Computed values

Ga2BP3 [P3m1] | LDA | calculated smallest direct gap 0.961 eV
Zr4CuAg [P4/mmm, No. 123] | MACE-MPA-0 (machine-learned potential) | lowest optical phonon at the zone centre (negative if imaginary) 73.05 cm⁻¹
AlPbO3 [P-31m, No. 162] | r²SCAN | lowest optical phonon at the zone centre (negative if imaginary) 79.75 cm⁻¹ | mean lattice thermal conductivity at 300 K 11.64 W/(m K) | lattice thermal conductivity across the c axis at 300 K 13.83 W/(m K) | mean lattice thermal conductivity at 300 K with a single isotope of each element 11.66 W/(m K)
In3AlN2Sb2 [Pmm2, No. 25] | r²SCAN | volume 22.3 Å³/atom
NdFeSi3 [Fmm2] | r2SCAN+SOC | density of states within about 0.4 eV of the Fermi level 0.551 states/eV per atom | largest spin moment on one atom 2.688 μB | largest orbital moment on one atom, in size 0.492 μB
MnB2 [P63/mmc], on the lattice of WB2 | r²SCAN | density of states within about 0.4 eV of the Fermi level 0.329 states/eV per atom | spin polarisation near the Fermi level -22.76 % | largest spin moment on one atom 2.980 μB; vs measured: unstrained MnB2 (P6/mmm): ordered moment 2.6 μB (powder, for Mn, neutron diffraction)
Ta2V3W [R-3m] | r²SCAN | lattice constant a 5.074 Å | lattice constant c 12.51 Å | density 12.48 g/cm³ | mean distance to the nearest neighbour 2.685 Å
Ba2AuCu [R3m, No. 160] | HSE06 | volume 39.2 Å³/atom
Ti5Pd [Cmmm, No. 65] | HSE06 | density of states within about 0.2 eV of the Fermi level 0.811 states/eV per atom
chalcopyrite AgGaS2, -4.5% (001) biaxial strain, out-of-plane dimension fixed | DD-r2SCANH | calculated smallest direct gap 2.885 eV; vs measured: unstrained AgGaS2 (chalcopyrite, I-42d): band gap 2.75 eV
Ni5Al3 [Cmmm, No. 65] | LDA (VWN) | density of states within about 0.2 eV of the Fermi level 0.415 states/eV per atom
cubic MgO2, -0.5% biaxial strain parallel to (001) | PBEsol+D3(BJ) (remark: without LO-TO splitting) | top optical phonon 918 cm-1
ZnSnTeO6 [P312, No. 149] | r²SCAN | static permittivity 13.6
NaH2N [P2_1/m, No. 11] | GGA-PBEsol | mean distance from the Na site to its 11 nearest neighbours 2.571 Å
Ru5Pt3 [Amm2, No. 38] | r²SCAN | electron-phonon coupling constant λ 0.644 | electrons' mean free path at 300 K 3.010 nm
Sc2GeS [R-3m, No. 166] | HSE06 | density of states within about 0.2 eV of the Fermi level 0.175 states/eV per atom | mean Fermi velocity 6.198 10⁵ m/s
Zr2PS2 [C2/m, No. 12] | rVV10 | density of states within about 0.4 eV of the Fermi level 0.351 states/eV per atom
Sc4SbGaN2 [P-6m2, No. 187] | GGA-PBEsol | bulk modulus 118 GPa
ScIn3Se4Te2 [Cm, No. 8] | HSEsol+SOC | calculated smallest direct gap 0.205 eV
KNaAu2Se2 [Amm2, No. 38] | MACE-MPA-0+D3(BJ) (machine-learned potential) (remark: doubtful: it relaxed to a cell whose proportions differ from the given one's by over 8%; without LO-TO splitting) | top optical phonon 231 cm-1
IrPt [P4/nmm, No. 129] | HSE06 | density of states within about 0.2 eV of the Fermi level 0.690 states/eV per atom | mean Fermi velocity 7.198 10⁵ m/s
OsOI2 [Immm, No. 71] | HSE06+D3(BJ) | lowest optical phonon at the zone centre (negative if imaginary) 66.19 cm⁻¹
Zn4SSe2Te [R3m, No. 160] | PET-OMat-S (machine-learned potential) | lowest optical phonon at the zone centre (negative if imaginary) 36.08 cm⁻¹
NaMgBiO4 [I-4, No. 82], at 20 gigapascals | GGA-PBEsol (remark: without LO-TO splitting) | top optical phonon 648 cm-1